Computed values

Within PBE, B2 cobalt monoaluminide(1 1 0) (space group Pm-3m) (film 8.1 angstroms in thickness) is found to have a density of states N(E) averaged over approximately E_F ± 0.2 eV of 0.730 states/eV per atom.

Within LDA, the (0001) surface of SnO2 (space group P3121) (6.3 Å film) is found to have an ionization potential of 7.96 eV. When SnO2 (rutile, P42/mnm) is measured, the ionisation energy is 8.5 eV.

WMo2AlN4 (space group P1) was studied in r²SCAN, where its density of states N(E) averaged over approximately E_F ± 0.4 eV equals 0.362 states/eV per atom.

A thin film exposing the (110) face of FeRh (iron rhodium) (≈10 Å thick, Fe → Zr substitution at the outermost Fe sites) was studied in PBE, where its density of states N(E) averaged over approximately E_F ± 0.2 eV equals 1.014 states/eV per atom, its spin polarisation in the vicinity of the Fermi level equals -40.32 % and its maximum spin magnetic moment on a single atom equals 3.110 μ_B.

Within r²SCAN, β1-NiZn(1 1 0) (space group P4/mmm) (film 9.4 angstroms in thickness) is found to have a work function of 4.49 eV.

Within LAK, the (11-20) surface of NaNCO (space group R3m) (5.2 Å film) (remark: doubtful: it includes the strain energy of another functional's geometry) is found to have a surface energy of 0.34 J m⁻².

Al substituting for Sn in NbSnS2 (space group P63/mmc) (1 in 8) was studied in revTPSS (remark: doubtful: it includes the strain energy of another functional's geometry), where its substitution energy E_sub equals 0.52 eV.

Within PET-OMAD-S (machine-learned potential), HfMoN2(11-20) (space group P-6m2) (film 8.9 angstroms in thickness) is found to have a surface energy of 1.66 J m⁻².

Within vdW-DF2, the (001) surface of Sc2AlN3 (space group Immm) (9.2 Å film) is found to have a calculated minimum direct energy gap of 0.981 eV.

RuAsP (space group Pmn2_1) was studied in MACE-MPA-0 (machine-learned potential), where its wavenumber of the lowest-lying optical phonon at the Brillouin zone centre (negative if imaginary) equals 127.3 cm-1.

Within PBEsol, the (100) surface of ZrTa4C5 (space group C2/m) (9.1 Å film) is found to have a density of states N(E) averaged over approximately E_F ± 0.2 eV of 0.424 states/eV per atom.

Within PBEsol, Hf2CN (space group R-3m) is found to have a density of states N(E) averaged over approximately E_F ± 0.4 eV of 0.217 states/eV per atom.